Calculations on Li4Os4Pb3SnV4 (space group #215) with DFT-HSE06 yield a formation energy of -0.1 eV per atom.

Calculations on GeO (space group #31) with DFT (LDA) (remark: doubtful: it includes the strain energy of another functional's geometry) yield a formation energy of -1.4 eV per atom. In the lab, GeO (phase not stated) shows a formation enthalpy of -261.9 kJ/mol (298.15 K, brown form).

With MS0, we obtain for CdInNaS4Zn (space group #8) a formation energy of -0.8 eV per atom.

With r2SCAN+D3(BJ), we obtain for CuInS2 (space group #33) a formation energy of -0.7 eV per atom. When CuInS2 (I-42d) is measured, the formation enthalpy is -222 kJ/mol (give or take 0.034, from 902 to 1,110 K, by Knudsen-cell mass spectrometry).